Calculations on half-Heusler ZrRuTe with hybrid DFT (HSE06) yield a calculated smallest direct gap of 1.913 eV, a shear modulus (Hill average) of 73.03 GPa, a Young's modulus (Hill average) of 190.1 GPa, an elastic constant C11 of 262.8 GPa, an elastic constant C12 of 108.2 GPa and an elastic constant C44 of 70.30 GPa. Calculations on RuAl2 (space group Fddd) (at 8 GPa) with HSE06@PBE yield a calculated smallest direct gap of 1.824 eV. Calculations on stannite Cu2HgSiTe4 (space group I-42m) with hybrid DFT (HSE06) yield a calculated smallest direct gap of 0.873 eV. As measured, Ga3AlN4 (alloy, P63mc) has a band gap of 3.95 eV (film, 106 nm, 300 K, spectroscopic ellipsometry). Calculations on Ga3AlN4 (space group P3m1) ((0001) in-plane biaxial strain of +1.2%) with vdW-DF3-opt2 yield a calculated smallest direct gap of 2.113 eV.